DFT results

r2SCANh run on MgHgSi2P4 in I-4 finished: volume per atom = 21 A^3/atom
DFT (PBEsol) run on fluorite-type cobalt disilicide in Fm-3m finished: volume per atom = 12 A^3/atom; vs experimental value: volume 12.87 Å³/atom (diffraction)
DFT (r2SCAN) run on Ba2CaGe2N2 in P2_1/m finished: volume per atom = 24 A^3/atom
r2SCAN+rVV10 run on DyHCl2 in P6_3/mmc finished: volume per atom = 19 A^3/atom
DFT (r2SCAN) run on Ti2TcIn in P4/mmm finished: volume per atom = 17 A^3/atom
DFT (r2SCAN) run on strontium diazenide in I4/mmm finished: volume per atom = 15 A^3/atom
DFT (r2SCAN) run on Fe6GaAl5 in Cmmm finished: volume per atom = 13 A^3/atom
hybrid DFT (HSE06) run on Y2GeP in Cmcm finished: volume per atom = 23 A^3/atom
DFT (r2SCAN) run on Li3AuO3 in P4_2/mnm finished: volume per atom = 11 A^3/atom; vs experimental value: volume 10.60 Å³/atom (diffraction)
DFT (r2SCAN) run on calcium orthoplumbate in Pbam finished: volume per atom = 14 A^3/atom; vs experimental value: volume 13.73 Å³/atom (diffraction)
DFT (r2SCAN) run on ScPtZn in Cmcm finished: volume per atom = 17 A^3/atom
DFT (r2SCAN) run on lead bismuth niobate in I4/mmm finished: volume per atom = 14 A^3/atom; vs experimental value: volume 13.78 Å³/atom (diffraction)
DFT (r2SCAN) run on Pb2GeO4 in P42/mbc finished: volume per atom = 16 A^3/atom
r2SCAN+D4 run on Sc4SbTe3 in I4/mmm finished: volume per atom = 25 A^3/atom
DFT (r2SCAN) run on Li4GaSbO6 in C2 finished: volume per atom = 9 A^3/atom
DFT (r2SCAN) run on rock-salt LaSe in Fm-3m finished: volume per atom = 28 A^3/atom; vs experimental value: volume 27.82 Å³/atom (diffraction)